Computed values

Within MACE-MPA-0 (machine-learned potential), BaSrHf2O6 [Fm-3m] (+0.8% biaxial strain in the (110) plane) is found to have a volume of 14.7 Å³/atom.

Within revPBE+D3(BJ), Hg4MgSeTe4 [R3m, no. 160] is found to have a volume of 33.4 Å³/atom.

Within SevenNet-l3i5 (machine-learned potential), Ti3AlN4 [Pm-3m] is found to have a volume of 9.4 Å³/atom.

WMo2 [Fmmm, no. 69] (+1% uniaxial strain along [001]) was studied in PBEsol, where its volume equals 15.5 Å³/atom.

PdPt2Co3O6 [C2/m, no. 12] was studied in r²SCAN, where its volume equals 10.3 Å³/atom.

Within PBE, YNiSn [Pnma, no. 62] is found to have a volume of 20.4 Å³/atom. Experiment gives YNiSn (Pnma) a volume of 20.23 Å³/atom (diffraction).

In3GaTe2Se2 [C2] (-0.8% uniaxial strain along [001]) was studied in r²SCAN, where its volume equals 30.6 Å³/atom.

Within PBEsol, LaYV2O6 [P-3m1, no. 164] (no spin) is found to have a volume of 12.8 Å³/atom.

Within PBE, hexagonal cadmium selenide (+2% uniaxial strain along [0001]) is found to have a volume of 30.3 Å³/atom. In experiments on unstrained CdSe (P63mc), the volume is 28.05 Å³/atom (diffraction).

Ti2Nb3C2N3 [R3m] (at 6 GPa) was studied in r²SCAN, where its volume equals 10.3 Å³/atom.

Within PBE+U, Pr2MnRhO6 [P21/c, no. 14] is found to have a volume of 12.6 Å³/atom.

Within PBEsol, Si5GeN8 [Cc, no. 9] (+1% biaxial strain in the (001) plane) is found to have a volume of 11.0 Å³/atom.

boron nitride [P-6m2, no. 187] (+1.5% biaxial strain in the (0001) plane) was studied in r²SCAN+rVV10, where its volume equals 9.0 Å³/atom. Measurements on unstrained BN (F-43m) find a volume of 5.91 Å³/atom (diffraction).

Within PET-OMat-S (machine-learned potential), ZrCo6Ge3Si3 [P-6m2, no. 187] is found to have a volume of 12.6 Å³/atom.

Within PBEsol, AgCoAl [I4mm] is found to have a volume of 13.4 Å³/atom.

Within PBEsol, Pb3Si5 [Amm2] is found to have a volume of 26.5 Å³/atom.

Within PBEsol, beta-tin nitride is found to have a volume of 16.6 Å³/atom.

Within SevenNet-l3i5 (machine-learned potential), KLiTa2O6 [R3, no. 146] is found to have a volume of 12.9 Å³/atom.

Ge2SbInTe5 [P3m1, no. 156] (+1.2% biaxial strain in the (0001) plane) was studied in r²SCAN+rVV10, where its volume equals 29.7 Å³/atom.

rutile-type iridium oxide (+1% uniaxial strain along [001]) was studied in r²SCAN, where its volume equals 10.6 Å³/atom. In the lab, unstrained IrO2 (P42/mnm) shows a volume of 10.68 Å³/atom (diffraction).

Within PBEsol, Ba2PbSnO6 [P4/mmm, no. 123] is found to have a volume of 14.9 Å³/atom.

Within PW91, potassium antimonide [P63/mmc, no. 194] is found to have a volume of 43.5 Å³/atom. In the lab, it shows a volume of 42.02 Å³/atom (diffraction).

Within PBEsol, ScYAl2N4 [P2/m] is found to have a volume of 10.5 Å³/atom.

tetragonal zirconium oxysulfide (+2% biaxial strain in the (001) plane) was studied in SevenNet-l3i5 (machine-learned potential), where its volume equals 14.3 Å³/atom. As measured, unstrained ZrOS (P213) has a volume of 15.40 Å³/atom (diffraction).